Na$_2$MnF$_6$ in No. 162 (AFM, alternating (11$\bar{2}$0) planes) was studied in TM, where its net magnetization equals 0.0 μ_B/atom.
Eu$_4$PdCuZn$_2$ in No. 187 was studied in HSE03, where its spin polarization around the Fermi energy equals 39.61 % and its largest atomic spin magnetic moment equals 7.051 Bohr magnetons.
Measurements on Bi2Se2Te (R-3m) find a volume of 29.43 Å³/atom (diffraction). Bi2Se2Te in Pm was studied in LDA, where its average volume per atom equals 29 Å³/atom.
Within HSE06, PdGe$_2$ in No. 64 is found to have an average volume per atom of 17 Å³/atom.
Within PET-MAD-S 1.6 (machine-learned potential), Mg$_2$Hg$_3$Te$_5$ in No. 119 is found to have an enthalpy of formation of -0.6 eV atom⁻¹.
TiZrSe$_2$Te$_2$ in No. 12 was studied in HSE06+D3(BJ), where its enthalpy of formation equals -1.2 eV atom⁻¹.
Within r2SCAN, Y$_5$N in No. 166 (-1.5% [1$\bar{1}$00] uniaxial strain) is found to have a lattice parameter a of 3.504 Å, a lattice parameter c of 44.80 Å, a density of 4.747 g/cm³, a mean nearest-neighbor separation of 2.958 Å, a minimum first-shell coordination distance d$_{min}$ of Y of 2.412 Å and a first-shell Y bond distance (max.) of 3.786 Å.
Within r2SCAN, Au4InGaAl2S8 in Amm2 is found to have an electron effective mass m* of 0.22 m0.
YFeCd$_5$ in No. 123 (biaxially strained by +1.6% in the (110) plane) was studied in PBEsol (remark: not the ground state), where its strain along the (110) plane normal equals -1.595 %.
Cu2InAlS2Se2 in P1 (at 4.5 GPa) was studied in HSE06, where its theoretical E$_g$ equals 2.0 eV.
Within r2SCAN, Hf$_4$B$_3$C in No. 221 is found to have an enthalpy of formation of -0.6 eV atom⁻¹.
YCuNiGe2 in I-4m2 was studied in PBEsol, where its theoretical E$_g$ equals 0.0 eV.
MnCo$_2$Al$_2$Ga$_2$ in No. 22 was studied in r2SCAN (remark: doubtful), where its net magnetization equals 0.3 μ_B/atom.
delafossite silver aluminate in No. 166 (+1.5% axial strain along [11$\bar{2}$0] at fixed cross-section) was studied in WC, where its electron effective mass m* equals 0.48 m0.
FeCo$_5$Al$_4$ in No. 123 (at p = 15 GPa) was studied in PBEsol, where its lattice parameter a equals 2.762 Å, its lattice parameter c equals 13.77 Å, its density equals 7.247 g/cm³, its mean nearest-neighbor separation equals 2.383 Å, its minimum first-shell coordination distance d$_{min}$ of Al equals 2.391 Å and its first-shell Al bond distance (max.) equals 2.407 Å.
Pb$_2$Zn$_2$SSe$_3$ in No. 160 was studied in MS-PBEl (remark: doubtful: it includes the strain energy of another functional's geometry), where its enthalpy of formation equals -0.4 eV atom⁻¹.
Within BEEF-vdW, VSn$_2$Se$_6$ in No. 162 (remark: not the ground state; doubtful) is found to have an average volume per atom of 26 Å³/atom.
ZrCo$_5$Al$_2$ in No. 166 (at the lattice parameters of VCo$_5$Al$_2$) was studied in HISS (remark: doubtful: the cell isn't fully relaxed), where its mean density of states in a window of roughly ±0.2 eV centred on E$_F$ equals 0.267 states/eV per atom, its spin polarization around the Fermi energy equals 3.12 % and its largest atomic spin magnetic moment equals 1.903 Bohr magnetons.
C$_6$H$_6$IP in No. 11 was studied in LDA, where its harmonic mean of the directional hole effective masses equals 3.208 m0.
InAlO3 in R3c was studied in MACE-MPA-0+D3(BJ) (machine-learned potential), where its isotropic shear modulus μ (Hill approximation) equals 95.71 GPa, its E$_{Hill}$ equals 242.5 GPa, its C11 equals 360.5 GPa, its C12 equals 156.6 GPa, its C13 equals 90.44 GPa and its C33 equals 228.7 GPa.
Within r2SCAN, InGa$_3$Al$_4$P$_8$ in No. 160 is found to have a harmonic mean of the directional hole effective masses of 0.405 m0.
Within OFR2, Mn3IrRhSe8 in Cm (at 2 GPa) (remark: not the ground state) is found to have a net magnetization of 0.8 μ_B/atom.
Ba$_3$ScAlO$_6$ in No. 65 was studied in r2SCAN, where its enthalpy of formation equals -3.2 eV atom⁻¹.
BeMn$_3$Te$_4$ in No. 115 was studied in PBEsol, where its average volume per atom equals 27 Å³/atom.
Within GFN1-xTB (tight binding), HfTi$_4$C$_5$ in No. 166 is found to have an average volume per atom of 10 Å³/atom.
SnSi$_8$C in No. 160 was studied in r2SCAN, where its lattice parameter a equals 3.783 Å, its lattice parameter c equals 47.03 Å, its density equals 3.038 g/cm³ and its mean nearest-neighbor separation equals 2.252 Å.
Ba$_4$AsS$_3$ in No. 221 was studied in PET-MAD-S 1.6 (machine-learned potential), where its longitudinal sound velocity v$_l$ (polycrystalline) equals 4.081 km/s, its shear sound speed (polycrystalline) equals 2.377 km/s and its elastic Debye temperature θ$_D$ equals 242.1 K.
AgCuCd$_4$ in No. 12 was studied in PET-OMat-S (machine-learned potential) (remark: without LO-TO splitting), where its highest phonon wavenumber at q = 0 (without LO–TO splitting) equals 155 cm-1.
In the lab, unstrained PbZrO3 (Pbam) shows a volume of 14.25 Å³/atom (300 K, diffraction). Within PET-OMAD-S (machine-learned potential), PbZrO$_3$ (lead zirconate) in No. 11 (+1.2% [010] uniaxial strain) is found to have an average volume per atom of 14 Å³/atom.
ZnSc$_3$AsTe$_4$ in No. 1 was studied in r2SCAN, where its enthalpy of formation equals -1.0 eV atom⁻¹.
Within PET-OMat-S (machine-learned potential), CoAg$_2$Cu$_3$Sn$_6$ in No. 156 is found to have an enthalpy of formation of 0.0 eV atom⁻¹.
ZrPt2S6 in C2/m was studied in r²SCAN+D3(BJ), where its enthalpy of formation equals -0.9 eV atom⁻¹.